At the PET-OMat-S (machine-learned potential) level, KBTiO4 [I-4] shows a volume of 15 Å³ per atom. At the GGA-PBEsol level, AuCuGa2O4 [No. 187] shows a volume of 11 Å³ per atom. According to r2SCAN+SOC, Zr6PtSb2 [No. 189] has a volume of 22 Å³ per atom. At the LDA level, tetragonal PdO [No. 131] shows a volume of 12 Å³ per atom. In experiments on PdO (P42/mmc), the volume is 12.23 Å³/atom (diffraction). According to GGA-PBEsol, MnV4W [No. 216] has a volume of 13 Å³ per atom. According to r²SCAN, TaNb3Pd4 [I4/mmm] has a volume of 16 Å³ per atom. According to PET-MAD-S 1.6 (machine-learned potential), HgRh2O4 [Fd-3m] has a volume of 12 Å³ per atom. According to MACE-MPA-0 (machine-learned potential), calcite-type SrCO3 has a volume of 15 Å³ per atom. In the lab, SrCO3 (Pnma) shows a volume of 12.84 Å³/atom (diffraction).